DFT results

Task: estimate the HSE result for In$_3$GaAl$_2$As$_6$ (indium gallium aluminum arsenide) [Pmm2, No. 25].
Answer: theoretical band gap 1.24 eV

Q: What does HSE give for ZrAuGe [P-6m2]?
A: The second-order elastic constant C$_{33}$ is 174.2 GPa, the second-order elastic constant C$_{44}$ is 68.66 GPa, the highest Γ-point phonon frequency of the simulation cell is 216.3 cm-1, the Poisson's ratio (Voigt–Reuss–Hill average) is 0.341, the longitudinal sound speed in the polycrystalline material is 4.287 km s⁻¹ and the polycrystalline shear wave velocity is 2.105 km s⁻¹.

Task: estimate the DSH result for GaAl$_2$N$_3$ (gallium aluminum nitride) [Imm2, No. 44].
Answer: theoretical band gap 5.18 eV
In the lab, GaAl2N3 (alloy, P63mc) shows a band gap of 4.87 eV (film, optical transmittance and reflectance).

Q: What does r²SCAN give for InAl$_2$N$_3$ (indium aluminum nitride) [P$\bar{3}$m1, No. 164] (at 3 GPa) (remark: without LO-TO splitting)?
A: The highest phonon wavenumber at q = 0 (without LO–TO splitting) is 740 cm-1.